Computed values

Formula	Symmetry	Case	Theory	Result	experimental value
wurtzite AlN	-	at 10 GPa	HSE06 hybrid DFT	calculated Eg (direct) 5.976 eV	AlN (wurtzite, P63mc) at ambient pressure: band gap = 6.2 eV (298 K)
trigonal Cd3S2Se	P3m1, No. 156	-	PET-OMAD-S (machine-learned potential)	enthalpy of formation -0.60 eV per atom	-
SnSi7	R3	on the lattice of GeSi7	DFT-LDA	DOS near EF (about ±0.2 eV) 0.127 states/eV per atom	-
face-centered cubic Rh	-	-	DFT-LDA	DOS near EF (about ±0.2 eV) 1.250 states/eV per atom; average band velocity magnitude at EF 6.347 10⁵ m/s; Hill shear modulus 184.8 GPa; Hill-averaged Young's modulus 465.3 GPa; elastic stiffness c11 503.9 GPa; elastic stiffness c12 231.0 GPa	shear modulus = 147 GPa (fcc), Young's modulus = 378.93 GPa (A1), C11 = 412.6 GPa (single crystal, 300 K), C12 = 194 GPa (single crystal)